Simulation summary

Calculations on Cl substituting for I in Th2SbO2I in P4mm (1 in 4) with PBEsol yield a cell parameter a of 4.112 angstrom, a c lattice constant of 7.467 angstrom, an average distance from the dopant site to its 13 nearest neighbors of 3.344 angstrom and a change in cell volume per atom of -1.673 %.
With PBE+D3(BJ), we obtain for a (0001) thin film of N4Si3 (ca. 7 Å thick, outermost nitrogen exchanged for arsenic) an electron affinity of 4.14 eV.
With PBE, we obtain for a neutral vacancy on the Zn sublattice (site 1 of 2) in BeO4Zn3 in No. 121 (supercell of 32 atoms) a theoretical widest band gap in the vicinity of the Fermi level of 1.394 eV and a theoretical gap between the highest occupied and lowest unoccupied levels of 0.320 eV.
With PBE, we obtain for ZrTiO4 in P2/c a theoretical Eg^dir of 2.825 eV. As measured, ZrTiO4 (alloy, Pbcn) has a band gap of 3.65 eV (diffuse reflectance at room temperature).